First-principles data

[r2SCAN meta-GGA] LaWBO6 (P21): density = 6.18 g/cm³, energy above competing phases = 3 meV/atom, cohesive energy = 6.81 eV/atom
[r2SCAN, against HSE06's band edges] La2O2(O2) (C2/m), Sr-on-La substitution: defect's acceptor level, above the valence-band top = 1.30 eV, defect's deepest level, from the nearer band edge = 1.30 eV, peak of the defect's emission = 2.78 eV, defect's classical barrier to capture = 1.61 eV
[r2SCAN+rVV10] HgCd4Te5 (R3m), interstitial S: binding energy of one added S atom = -0.92 eV, volume that one added S atom takes up = 13.7 Å³, change of the cell's net moment with one S atom added = 0.00 μB
[r2SCAN+rVV10] ordered Mg0.75Cd0.25Se (P-43m): magnetic moment = 0.0 μB/atom
[r2SCAN+rVV10] Mg2HgTe3 (Cc), (101) surface: surface energy = 0.4 J/m2
[r2SCAN+U] VP2O7 (Fdd2): bulk modulus = 50 GPa
[r2SCAN meta-GGA] LaPd2In (P63/mmc): shear modulus = 31 GPa, Young's modulus = 84 GPa
[r2SCAN meta-GGA] (210) Zr6Cu16Al7 surface (Fm-3m): surface energy = 2.1 J/m2
[HSE06 hybrid DFT] AlBO3 (Cc): calculated least direct gap = 6.85 eV
[DFT-LDA] TiTaSb (I4/mmm): formation energy = -0.4 eV/atom
[DFT (PBEsol)] (110) LaRhGe3 surface (I4mm): work function = 4.0 eV
[r2SCAN meta-GGA] Fe7Pt (Im-3m): bulk modulus = 194 GPa
[DFT-LDA] (211) CaB4 surface (P4/mbm): surface energy = 2.2 J/m2
[r2SCAN meta-GGA] In2GaN3 (Cmc21): volume = 14 Å³/atom
[an optimally tuned hybrid (PBE-based)] HgReO4 (P21/c): tuned share of exact exchange at short range = 43.2 %, spread of the Wannier function that it's tuned on = 2.45 Å²
[HSE06 hybrid DFT] In2AlSb3 (I-4m2): calculated least direct gap = 0.93 eV
[r2SCAN meta-GGA] CaTi4N6 (C2/m): volume = 12 Å³/atom
[RPBE] Ta5Ge3 (I4/mcm): adsorption energy of O by RPBE = -2.223 eV
[HSE06 hybrid DFT] Sr7Pa4TiF44 (P1): calculated least direct gap = 2.95 eV
[r2SCANh] CoSbS (P213): calculated band gap = 1.4 eV [expt.: CoSbS (Pbca): band gap = 0.69 eV (polycrystal, Arrhenius slope of the intrinsic resistivity above 700 K)]
[r2SCAN+U] Ag2CuFeO4 (C2/m): shear modulus = 31 GPa, Young's modulus = 86 GPa
[r2SCAN+rVV10] TaNi2TeSe (Pnma), neutral Se vacancy: change of the net moment by a vacancy = 0.00 μB
[r2SCAN meta-GGA] γ′-Fe3NiN, neutral N vacancy, under nitrogen-rich conditions: formation energy = 0.5 eV
[r2SCAN+rVV10] Li2SrI4 (Pnma): bulk modulus = 20 GPa
[r2SCAN+rVV10] Cu15Mg8Ge8MoTe32 (I-4): bulk modulus = 51 GPa
[r2SCAN meta-GGA] CaFe3O5 (Cmcm), (132) surface: work function = 3.6 eV
[r2SCAN+rVV10] Hg7In32TcSe24 (P1), (-211) surface (remark: perhaps lowered by a distortion): surface energy = 0.5 J/m2
[G0W0 from r2SCAN (with r2SCAN's spin-orbit coupling added)] Bi3InS6 (P21/m): calculated least direct gap by G0W0 with spin-orbit coupling = 1.49 eV, calculated excess of the least direct gap over the band gap by G0W0 with spin-orbit coupling = 0.00 eV
[r2SCAN+rVV10] Cs2Sr3Cl8 (C2/m), interstitial Ag: binding energy of one added Ag atom = -2.48 eV, volume that one added Ag atom takes up = -2.4 Å³
[r2SCAN+rVV10] CaInBr3 (Cmcm), (023) surface: surface energy = 0.3 J/m2
[r2SCAN+U+rVV10] Cu2VO3(AsO4) (P-1), (01-1) facet: ionization potential = 7.5 eV
[r2SCAN meta-GGA] LaCuSe2 (P3m1): density = 5.85 g/cm³, energy above competing phases = 96 meV/atom, cohesive energy = 4.67 eV/atom [expt.: LaCuSe2 (monoclinic, P21/c): density = 6.65 g/cm³ (X-ray)]